Simulation summary

| crystal | symmetry | system | theory | remark | result | lab value |
|---|---|---|---|---|---|---|
| Na₃As | P6₃/mmc | - | DFT (LDA) | - | volume per atom 23.2 Å3/atom | volume 25.17 Å³/atom (diffraction) |
| PbHfO₃ | Pm3̄m | on the lattice of PbTiO3 | RPBE | - | orientationally averaged effective hole mass (harmonic average) 0.430 m₀ | - |
| ScPb₂TaO₆ | Amm2 | - | WC | doubtful: it includes the strain energy of another functional's geometry | heat of formation -2.41 eV per atom | - |
| WTeMo₂O₁₂ | P4 | -2.25% biaxial strain in the (100) plane | DFT-PBE | doubtful | orientationally averaged effective hole mass (harmonic average) 1.787 m₀ | - |
| SnGeSi₄N₈ | Pm | -1.5% biaxial strain in the (001) plane | GFN1-xTB (tight binding) | - | electron effective mass 1.49 m₀ | - |
| zinc-blende SiGe | - | at 4 GPa | GFN1-xTB (tight binding) | without LO-TO splitting | highest-frequency Γ mode without LO–TO splitting 362 cm⁻¹ | Si0.5Ge0.5 (diamond-type random alloy, Fd-3m): highest zone-centre phonon 490 cm⁻¹ (film, 300 K, Raman scattering) |
| MgCuZn₄O₆ | P3m1 | at 2 GPa | DFT-PBE | - | maximum local spin moment 0.293 μB | - |
| Ti₂InC MAX phase | - | at 9 GPa | LDA (VWN) | - | near-Fermi-level density of states (DOS, window half-width ≈ 0.2 eV) 0.301 states/eV per atom | - |
| SnBi₂S₂Te₂ | I4̄m2 | - | PET-MAD-S 1.6 (machine-learned potential) | without LO-TO splitting | highest-frequency Γ mode without LO–TO splitting 228 cm⁻¹ | - |
| Ce2HfO6 | P-3m1 | - | r2SCAN+rVV10 | doubtful: it includes the strain energy of another functional's geometry | heat of formation -3.82 eV per atom | - |
| Pb₂ZrTiO₆ | I4/m | - | BLYP | - | electron effective mass 0.90 m₀ | - |
| In2Ga3As5 | R3m | +1% biaxial strain in the (0001) plane | DFT-PBEsol | - | out-of-plane strain normal to (0001) -0.525 % | - |
| hexagonal Li₃P | - | - | DFT-PBE | - | volume per atom 15.1 Å3/atom | volume 14.63 Å³/atom (167 K, diffraction) |
| WN | P63/mmc | - | MACE-MPA-0 (machine-learned potential) | - | volume per atom 9.9 Å3/atom | WN (P-6m2): volume 10.23 Å³/atom (diffraction) |
| B2 NbRu | Pm3̄m | - | DFT-r2SCAN | - | volume per atom 15.8 Å3/atom | volume 16.14 Å³/atom (diffraction) |
| C15 MgZn₂ | Fd3̄m | started as R32 | PET-OMAD-S (machine-learned potential) | - | heat of formation -0.14 eV per atom | MgZn2 (ε): formation enthalpy -32.7 kJ/mol |